DFT results

vdW-DF predicts that AgLiTa2O6 [Cmmm, no. 65] has an effective mass of electrons of 0.43 m0.
MS2 predicts that ScTaO4 [P-4m2, no. 115] (remark: doubtful) has an effective mass of electrons of 0.70 m0.
DFT (LDA) predicts that tetragonal zircon BiVO4 has an effective mass of electrons of 1.09 m0.
r2SCAN+rVV10 predicts that zinc-blende CdSe (ε_biax = -1% in the (001) plane) has an effective mass of electrons of 0.09 m0. Experimentally, CdSe (F-43m) has an electron mass of 0.119 m_e (film, doped, 10.5 nm, 4.2 K, cyclotron resonance).